WMo3S6Se2 in Pm, uniaxial [010] strain of +1% | GFN1-xTB (tight binding) (remark: doubtful: it relaxed to a cell whose proportions differ from the given one's by over 8%) | electron band mass: 0.88 m_0
K3BaSe2Cl in P4/mmm | PET-OMat-S (machine-learned potential) | E_form: -1.55 eV per atom
B2 ScRu in Pm-3m, [001] axis strained by -3.6%, remaining dimensions unchanged | PBE | average distance from each atom to its closest neighbor: 2.746 Å | shortest Ru–neighbor distance in the first coordination shell: 2.746 Å | maximum first-shell bond length around ruthenium: 2.746 Å
trigonal lithium hexafluorozirconate, biaxially strained by +0.5% in the (0001) plane | LDA (remark: doubtful) | electron band mass: 4.31 m_0
Mg3FeCoO6 in R-3c | PBE+U | largest atomic spin magnetic moment: 4.200 Bohr magnetons
Ge4SSe2Te in Pm | GW (G₀W₀@PBE) | calculated direct band gap: 1.083 eV
B1 indium arsenide, biaxially strained by +1.6% in the (111) plane | LDA | volume per atom: 22.2 Å³/atom [measured: unstrained InAs (F-43m): volume = 27.79 Å³/atom (diffraction)]
BaPbHf2O6 in P4/mmm, biaxially strained by -0.8% in the (001) plane | PBEsol | volume per atom: 13.9 Å³/atom
B3NPAs in P3m1 | r²SCAN | E_form: -0.12 eV per atom
TaNbMoC3 in Imm2 | PBEsol | calculated E_gap: 0.00 eV
Ti4InAlC2 in P-6m2 | PET-OMat-S (machine-learned potential) | E_form: -0.72 eV per atom
PdAu2In3 in R3m, at a pressure of 8 GPa | r²SCAN | volume per atom: 20.6 Å³/atom
TaNbCo6 in P4/mmm | PBEsol | volume per atom: 11.5 Å³/atom
La3NbO7 in Cmcm | PET-MAD-S 1.6 (machine-learned potential) | volume per atom: 14.9 Å³/atom [measured: volume = 15.01 Å³/atom (diffraction)]
TiMoN2 in P-3m1 | PBEsol (remark: doubtful) | density of states within about 0.2 eV of the Fermi energy: 0.259 states/eV per atom
WMoN2 in P3m1, biaxially strained by -2% in the (10-10) plane | revPBE | volume per atom: 11.9 Å³/atom
rocksalt indium phosphide | PBE | density of states within about 0.2 eV of the Fermi energy: 0.521 states/eV per atom | average vF: 7.268 10⁵ m/s
Ti5Cr2Cu21 in P-3m1 | PBE | E_form: 0.11 eV per atom
BaFe2PbO6 in P4/mmm | PBEsol | density of states within about 0.2 eV of the Fermi energy: 0.233 states/eV per atom | spin polarisation in the vicinity of the Fermi level: -13.78 % | largest atomic spin magnetic moment: 2.941 Bohr magnetons
rocksalt lithium bromide in Fm-3m, at a pressure of 0.5 GPa | TPSS (remark: doubtful) | directionally averaged hole effective mass (harmonic mean): 0.852 m_0
SiGe in Ama2, uniaxial [010] strain of +2% | Tersoff (force field) | volume per atom: 21.5 Å³/atom
VNbC2 in P-6 | PET-OMat-S (machine-learned potential) | B0: 234 GPa
Na3NbO8 in I-42m, biaxially strained by -2% in the (001) plane | PBE | εzz (z normal to the (001) plane): 2.598 %
Cd3SnS4 in Pm-3m | PBEsol | Debye temperature (elastic): 297.2 K
TlAg2AsO4 in I-42m | SevenNet-l3i5 (machine-learned potential) | E_form: -0.77 eV per atom
Cu4In3Sn in Pmm2, -2% uniaxial strain along [100] | PBE | volume per atom: 18.2 Å³/atom
ZrPdSe4 in P2/m, uniaxial [001] strain of -2.4% | rev-vdW-DF2 | a: 5.965 Å | lattice parameter b: 3.776 Å | unit-cell edge length c: 5.970 Å | crystallographic density Dx: 6.351 g/cm³ | average distance from each atom to its closest neighbor: 2.599 Å | shortest Se–neighbor distance in the first coordination shell: 2.561 Å
SrPbSn2O6 in P4/mmm | r²SCAN (remark: doubtful: it includes the strain energy of another functional's geometry) | E_form: -2.07 eV per atom
Ge3Si13 in Cm, biaxially strained by -1.6% in the (001) plane | PBE | electron band mass: 0.29 m_0
Mn2GaAl2Ge in P4mm | PBE | E_form: -0.19 eV per atom
NaNbO3 in R3m | PBE+D2 | calculated E_gap: 2.45 eV [measured: NaNbO3 (perovskite, Pbcm): band gap = 3.3 eV]
MgZnO2 in P3m1 | PBEsol (remark: without LO-TO splitting) | highest phonon wavenumber at q = 0 (without LO–TO splitting): 535 cm⁻¹